Calculated properties

EAM (force field) predicts that an AgAu5(110) slab (No. 12) (t_film = 8.2 Å) has a surface energy of 1.18 J/m2.
DFT-LDA gives V_Zn^× in sphalerite (SZn) (supercell of 32 atoms) a mean outward shift of the defect site's first shell of neighbours of -0.107 Å and a largest shift of a host atom of 0.107 Å.
HSE06@PBE gives the (11-20) surface of MgSnSSe (R3m) (7.8 Å film) an electron affinity of 3.11 eV.
DFT (PBE) predicts that an AgAuBi2Sr2(11-20) slab (No. 187) (t_film = 4.9 Å) has an electron affinity of 3.24 eV.
DFT (PBEsol) predicts that a ThCr2Si2-type As2BaZn2(101) slab (t_film = 11.7 Å) has an ionization potential of 4.45 eV.
SevenNet-l3i5 (machine-learned potential) predicts that NaNO2 (Imm2) has a volume of 14.0 Å³/atom. Measurements on it find a volume of 13.92 Å³/atom (diffraction).
r2SCAN meta-GGA gives Pt substituting for Cu (site 2 of 2) in Ti3Cu2Al2 (I4mm) (10% Pt) a lattice constant a of 2.876 Å, a lattice constant c of 25.19 Å, a mean distance from the doped site to its 12 nearest neighbours of 2.735 Å and a change in volume per atom of 0.650 %.
SevenNet-l3i5 (machine-learned potential) predicts that AlGaIn2SeTe3 (No. 71) has a volume of 27.9 Å³/atom.
MACE-MPA-0+D3(BJ) (machine-learned potential) gives CdS4Te2Zn5 (No. 8) a shear modulus (Hill average) of 23.00 GPa and a Young's modulus (Hill average) of 61.51 GPa.
r2SCAN meta-GGA predicts that a Se2Sn3Te(100) slab (No. 71) (t_film = 8.7 Å) has a computed smallest direct gap of 0.634 eV.
DFT (PBEsol) gives NiPd2Sb4 (No. 8) a density of 8.875 g/cm³, a mean distance to the nearest neighbour of 2.653 Å, a lattice constant a of 12.68 Å, a lattice constant b of 4.083 Å, a lattice constant c of 5.741 Å and a β of the conventional cell of 107.2 °.
DFT (PBE) gives a zinc-blende ClCu(110) slab (t_film = 16.8 Å) (remark: doubtful: the cells may differ in a second way, such as a distortion that only some of them made, so their differences needn't come from the stated change) an electron affinity of 3.45 eV.